trigonal Y₃AsS₂(11-20) in P-3m1, 7.9-Å-thick slab; r2SCAN+SOC; calculated band-gap energy: 0.00 eV
SrZn₂, (10-11) film, ca. 14 Å thick, outermost strontium exchanged for barium; PBEsol; calculated band-gap energy: 0.00 eV
HfTi2Ge2 in P4/mbm, (100) surface, 10.4 Å film; HSE06; calculated band-gap energy: 0.00 eV
Sr₂Sn, (001) film, ca. 10 Å thick, outermost strontium exchanged for calcium; HISS; calculated band-gap energy: 0.64 eV
monoclinic AgAl in P2₁/m; HSEsol; calculated band-gap energy: 0.00 eV
tetragonal KTlCl₄(001) in I4₁/a, 15.1-Å-thick slab; HSE12s; calculated band-gap energy: 4.11 eV
RhAsTe, (001) film, about 12 Å thick, with P for the outermost As; WC (remark: doubtful: the gap is so narrow that the bands may be crossed or inverted); calculated band-gap energy: 0.08 eV
orthorhombic InAlN₂ in Pna2₁; HSE06; calculated band-gap energy: 2.83 eV [measured: Al0.5In0.5N (alloy, wurtzite, P63mc): optical gap 2.56 eV (film, sputtered on sapphire, degenerate n-type 10^20-10^21 cm-3, Burstein-Moss shifted)]
trigonal Co₂Ga₂Ge(10-10) in P-3m1, 10.2-Å-thick slab; HSE06; calculated band-gap energy: 0.00 eV
hexagonal Hf₄AuC₂P(11-20) in P-6m2, 5.0-Å-thick slab; r2SCAN; calculated band-gap energy: 0.00 eV
orthorhombic Sr₂FeO₃(001) in Immm, 12.4-Å-thick slab; r2SCAN; calculated band-gap energy: 0.00 eV
tetragonal CaAgAsO₄(100) in I-4, 11.1-Å-thick slab; vdW-DF2; calculated band-gap energy: 1.69 eV
BaCo2O3 in P2/m; HISS (remark: doubtful); calculated band-gap energy: 3.10 eV
cubic NbVMo₂(110) in Fm-3m, 8.8-Å-thick slab; HSE06; calculated band-gap energy: 0.00 eV
BaZnAlSi2 in I-4m2; PBEsol; calculated band-gap energy: 0.00 eV
orthorhombic K₂PdF₃Br(010) in Amm2, 19.8-Å-thick slab; HISS+SOC; calculated band-gap energy: 3.30 eV
monoclinic Sc₄Te₄Se(110) in C2/m, 11.3-Å-thick slab; HSE06; calculated band-gap energy: 0.00 eV
rhombohedral Ta₃V₃Si₂ in R32; HSE12s; calculated band-gap energy: 0.00 eV
trigonal LaGeI in P-3m1; HSEsol+SOC; calculated band-gap energy: 0.00 eV
rhombohedral SiSbTe₃ in R-3, sheet, 2-layer stack; rVV10; calculated band-gap energy: 0.70 eV [measured: bulk SiSbTe3 (R-3): band gap 0.6 eV (powder, optical absorption edge)]
monoclinic Pb₃Zr₂SnO₉ in Cm; PBEsol; calculated band-gap energy: 2.98 eV
monoclinic InAl₃P₃As(010) in Cm, 7.9-Å-thick slab; N12-SX; calculated band-gap energy: 2.05 eV
tetragonal Mg₂Zn₃S₅(100) in I-4m2, 5.8-Å-thick slab; HISS; calculated band-gap energy: 3.89 eV
CdHg4SSe4 in I-4m2, (100) surface, 4.3 Å film; HISS; calculated band-gap energy: 2.27 eV